Experiment gives HfC (Fm-3m) a = 4.644 Å. According to DFT-r2SCAN, rock-salt HfC (Fm-3m) has a cell parameter a of 4.641 angstrom.

In experiments on Mg2Ge (Fm-3m), the smallest direct gap is 1.64 eV. According to DD-r²SCANH with spin-orbit coupling, antifluorite Mg2Ge (Fm-3m) (on the r2SCAN structure) has a calculated minimum vertical gap between the valence and conduction bands of 1.89 eV.